* C5H5FIN (P2_1/m): r2SCAN+D3(BJ) V/N 13.5 Å³ per atom
* Al6N2P3As (P3m1), +2% biaxial strain in the (0001) plane: SCAN+rVV10 V/N 17.5 Å³ per atom
* Hg2GeSiAs4 (Fmm2): PET-OMAD-S (machine-learned potential) V/N 24.7 Å³ per atom
* SbNS2F6 (C2/m), under 1 GPa pressure: r2SCAN+D3(BJ) V/N 15.3 Å³ per atom
* TaW2Cu intermetallic (Fm-3m): r2SCAN V/N 15.5 Å³ per atom
* AuCu3 intermetallic (I4/mmm), +4.5% [001] uniaxial strain: PBEsol V/N 12.9 Å³ per atom; vs observed: unstrained AuCu3 (Pm-3m): volume = 13.08 Å³/atom (diffraction)
* C14H8Se2 (P21/c): PET-OMAD-S+D3(BJ) (machine-learned potential) V/N 10.9 Å³ per atom; vs observed: volume = 12.07 Å³/atom (298 K, diffraction)
* corundum-type V2O3, -0.5% biaxial strain parallel to (11-20): MS-B86bl V/N 10.2 Å³ per atom; vs observed: unstrained V2O3 (R-3c): volume = 9.91 Å³/atom (diffraction)
* Mo4Mn5CrNi2 (C2/m): SevenNet-l3i5 (machine-learned potential) V/N 12.4 Å³ per atom
* Ti5Ga2 intermetallic (C2/m): r2SCAN V/N 16.2 Å³ per atom
* β-O (R-3m): HSE06+D3 (remark: doubtful: the pseudopotential, basis or grid may have caused an error) V/N 19.1 Å³ per atom
* Hf5C4O (R-3m), -1% [11-20] uniaxial strain: PBEsol V/N 12.1 Å³ per atom